First-principles data

formula & space group & experimental value & functional & result \\
\hline
orthorhombic TaS5 & #63 & - & rev-vdW-DF2 & volume per atom 20.9 Å3/atom \\
rhombohedral CdInPSe & #160 & - & DFT-r2SCAN & bulk modulus B 59 GPa \\
orthorhombic CuScS2 & #62 & CuScS2 (P3m1): band gap 2.05 eV (powder, diffuse reflection spectroscopy) & DD-r2SCANH with spin-orbit coupling & theoretical E_gap 2.13 eV \\
δ-GaSe & #186 & GaSe (P63mc): band gap 3.5 eV (film, 1 layer, 77 K, scanning tunnelling spectroscopy) & DD-RSH-CAM with spin-orbit coupling & theoretical E_gap 2.20 eV \\